crystal; symmetry; case; theory; remark; result; experiment
IrNi2Si6; P-3m1; -; rVV10; -; formation enthalpy -0.28 eV atom⁻¹; -
Ti2Ni2GeSi; Pmn21; -; revTPSS; doubtful: it includes the strain energy of another functional's geometry; formation enthalpy -0.84 eV atom⁻¹; -
GeSSe; P3m1; -; PBE+D3(BJ); -; V/N 20.8 A^3/atom; -
Sc2ZnSiO6; P21/c; [100]–[010] shear strain: +1.5%; HSEsol; -; calculated band gap 6.23 eV; -
Fe3Al; P63/mmc; under an applied pressure of 12 GPa; PBEsol; doubtful; theoretical density 7.372 g/cc; Fe3Al (DO3, Fm-3m): density = 6.72 g/cm³ (listed for Cr-containing Fe3Al (about 5% Cr, minor Mo, Nb, Zr, B))
CuInS2; P3m1; -; PBEsol; doubtful: it includes the strain energy of another functional's geometry; formation enthalpy -0.43 eV atom⁻¹; CuInS2 (I-42d): formation enthalpy = -222 kJ/mol (give or take 0.034, from 902 to 1,110 K, by Knudsen-cell mass spectrometry)
SiGeO4; P63mc; -; LDA; doubtful: it includes the strain energy of another functional's geometry; formation enthalpy -2.42 eV atom⁻¹; -
InGaS3; R32; -; GW (G0W0 from PBE); -; calculated band gap 1.13 eV; InGaS3 (P61): band gap = 2.73 eV (imaging spectroscopic ellipsometry)
CsCl-type PdIn; -; -; PW91; -; calculated band gap 0.00 eV; band gap = 0 eV (B2, a metal, no gap)
CdMgSSe; P3m1; (11-20) plane strained biaxially by +1.5%; PBEsol; -; V/N 25.8 A^3/atom; -
half-Heusler YNiBi; F-43m; -; PBEsol; -; "theoretical density 9.075 g/cc; ⟨dNN⟩ 2.767 Å; unit-cell edge length a 6.391 Å; ⟨dNN⟩ (Y site, 4-fold coordination) 2.767 Å"; a = 6.408 Å (powder XRD)
AgCuAl2; Pmmm; -; PBE; -; calculated band gap 0.00 eV; -
Mn2SiTeO7; Cm; (001) plane strained biaxially by -1.6%; WC; -; magnetization M 0.73 μ_B/atom; -
rocksalt ScAs; -; -; PBE; -; B0 86 GPa; -
B2PN; -; sheet, -0.8% uniaxial strain along a shortest lattice vector; PBE; -; "unit-cell edge length a 2.811 Å; b-axis length 5.064 Å; ⟨dNN⟩ 1.560 Å; thickness excluding van der Waals radii 0.000 Å; d_min(N–first shell) 1.458 Å; first-shell N bond distance (max.) 1.546 Å"; -
cubic Cs2AgInBr6; -; -; PBE; doubtful: the gap is so narrow that the bands may be inverted; directional harmonic mean hole mass ⟨1/mh*⟩⁻¹ 0.521 m_e; -
1T-TiSe2; P-3m1; -; LDA+SOC; -; "electronic density of states near the Fermi level (within about 0.2 eV) 0.330 states/eV per atom; mean Fermi velocity ⟨vF⟩ 4.140 10⁵ m/s"; -
Ga2Sb4Te9; -; nanosheet; HSEsol; doubtful: the step to a band edge, which was taken from another method's bands, may not hold here; calculated minimum direct band gap 0.511 eV; -
Cd2Ta2O7; Fd-3m; [001]–[110] shear strain: +6.75%; HSE06@PBE; -; calculated minimum direct band gap 4.051 eV; -
Y3InN4; R-3m; (0001) plane strained biaxially by -1.2%; PBE; -; "unit-cell edge length a 3.416 Å; length of lattice vector c 33.36 Å; theoretical density 6.465 g/cc; ⟨dNN⟩ 2.406 Å; d_min(Y–first shell) 2.391 Å; first-shell Y bond distance (max.) 2.438 Å"; -
ordered Hf0.25Ti0.75O2; C2/m; uniaxial strain ε = -1.6% along [001]; GFN1-xTB (tight binding); -; calculated band gap 1.38 eV; -
NbMoO5; Amm2; -; PBEsol; -; V/N 13.4 A^3/atom; -
Hg2STe; P-4m2; -0.5% biaxial strain in the (001) plane; PBE; -; V/N 31.7 A^3/atom; -
K2TaNbO6; Fm-3m; -; r2SCAN; -; calculated minimum direct band gap 2.256 eV; -